Simulation summary

Compound; Symmetry; System; Theory; Result; expt.
Al2 Ru1; Fddd, orthorhombic; -2% biaxial strain parallel to (001); PET-MAD-S 1.6 (machine-learned potential); volume 13.4 Å³ per atom; -
Al1 C1 N1 Si1; P3m1, trigonal; uniaxially strained by -2.4% along [11-20]; DFT-PBEsol; volume 10.3 Å³ per atom; -
Al2 As5 Ga2 In2 Sb1; P1, triclinic; -; evGW@r2SCAN; calculated band gap 1.33 eV; -
Cd1 P1 Rb1; P4/nmm, tetragonal; -; r2SCANh; calculated smallest direct gap 1.444 eV; -
Hf2ZrSnSe8; P3m1; +2.4% shear strain between [11-20] and [0001]; optB88-vdW; "energy relative to the unstrained cell 0.417 meV/atom; shear stress 0.217 GPa"; -
α-zinc diphosphide; P43212, tetragonal; -; MACE-MPA-0+D3(BJ) (machine-learned potential); volume 19.3 Å³ per atom; volume 19.82 Å³/atom (diffraction)
Al2 Cu1 Ti2; I4mm, tetragonal; -; PBEsol+DMFT; "largest lasting moment of a d shell in the paramagnet 0.344 μB; largest instantaneous moment of a d shell 1.694 μB; mass enhancement of the quasiparticles 1.309"; -
FeN; I4/mmm; -; PBEsol+SOC; net magnetic moment 0.00 μB per atom; -